Computed values

* NbZnLiO4 (space group P4122, tetragonal), -0.8% axial strain in the [001] direction: PET-OMAD-S (machine-learned potential) mean atomic volume 11.0 Å³ per atom; vs experimental value: unstrained NbZnLiO4 (P4322): volume 11.09 Å³/atom (diffraction)
* ZnBeSe2 (space group P3m1, trigonal), +4.5% shear deformation between [0001] and [11-20]: PW91 computed direct gap E_g,dir 2.092 eV